Simulation summary

When germanium selenide [P63/mmc] ((10-10) in-plane biaxial strain of +2.4%) is calculated with DFT-HSE06, the volume is 23.1 Å³ per atom. When unstrained GeSe (Pnma) is measured, the volume is 22.57 Å³/atom (diffraction).